Calculated properties

D022 TaAl₃; PBEsol; cell volume per atom: 16 Å^3/atom [measured: volume = 15.75 Å³/atom (293 K, diffraction)]
Cs₂NaIrCl₆ (space group Fm3̄m); SevenNet-l3i5 (machine-learned potential); lowest ω_opt(Γ) (< 0 if imaginary): 29.67 cm-1
CoAl₂SO₈ (space group Cmmm), (001)-plane biaxial strain: -0.8%; HSE06; cell volume per atom: 8 Å^3/atom
Au₂GaAl₂ (space group Cmc2₁); SevenNet-l3i5 (machine-learned potential) (remark: doubtful: it relaxed to a cell whose proportions differ from the given one's by over 8%); formation enthalpy: -0.3 eV per atom
W₂Ge (space group P3̄1m); LDA; cell volume per atom: 18 Å^3/atom
In₄GaB₂P₇ (space group Imm2), (010)-plane biaxial strain: +2%; r2SCAN; longest B bond length in the first coordination shell: 2.253 Å; out-of-plane strain ε_⊥ for the (010) orientation: -1.033 %
Sr₂SnI₆ (space group R3̄m); PET-OMAD-S+D3(BJ) (machine-learned potential); G_VRH: 7.56 GPa; E_VRH: 19.67 GPa; C11: 27.18 GPa; C12: 10.81 GPa; C13: 11.81 GPa; C33: 24.81 GPa
Mo₄CoGaS₈ (space group F4̄3m); r2SCAN (remark: doubtful: it includes the strain energy of another functional's geometry); formation enthalpy: -0.8 eV per atom